At the r2SCAN meta-GGA level, triclinic AgZnInTe3 [P1] shows an average volume per atom of 32.2 Å3/atom.
According to DFT (PBEsol), tetragonal VCuZn6 [P4/mmm] has an average volume per atom of 13.2 Å3/atom.
At the PET-MAD-S 1.6 (machine-learned potential) level, trigonal GaAl2As3 [P3m1] ((10-10) biaxial strain, ε = +2%) shows an average volume per atom of 23.5 Å3/atom.
At the DFT-LDA level, cubic ZnGa7 [Fm-3m] shows an average volume per atom of 16.8 Å3/atom.
According to PET-OMat-S (machine-learned potential), La2YFe2RuSi6 [C2/m] has an average volume per atom of 18.1 Å3/atom.
At the SevenNet-l3i5 (machine-learned potential) level, orthorhombic In4AsBi3 [Pmm2] shows an average volume per atom of 37.4 Å3/atom.
According to GFN1-xTB (tight binding), 8H-SiC [P63mc] (+0.5% biaxial strain in the (0001) plane) has an average volume per atom of 11.4 Å3/atom. In the lab, unstrained SiC (8-layer polytype, P63mc) shows a volume of 10.34 Å³/atom (diffraction).
According to DFT (PBEsol), monoclinic Ca2AlGaNb2O10 [C2] has an average volume per atom of 12.7 Å3/atom.
According to MACE-MPA-0 (machine-learned potential), cubic ScPtPdIn [F-43m] has an average volume per atom of 17.9 Å3/atom.
According to DFT (PBEsol), monoclinic WTiSi2 [P21/m] has an average volume per atom of 14.2 Å3/atom.
According to SevenNet-0 (machine-learned potential), tetragonal FePb2 [P42/mnm] (remark: not the ground state) has an average volume per atom of 24.0 Å3/atom.
According to r2SCAN+SOC, monoclinic SnSiGe2 [Pm] has an average volume per atom of 25.0 Å3/atom.